[r2SCAN+rVV10] Na2O (disodium oxide) (R-3m, rhombohedral) (remark: doubtful: it includes the strain energy of another functional's geometry): formation energy = -1.3 eV per atom [experiment: Na2O (Fm-3m): formation enthalpy = -418 kJ/mol (298 K, NIST-JANAF thermochemical tables)]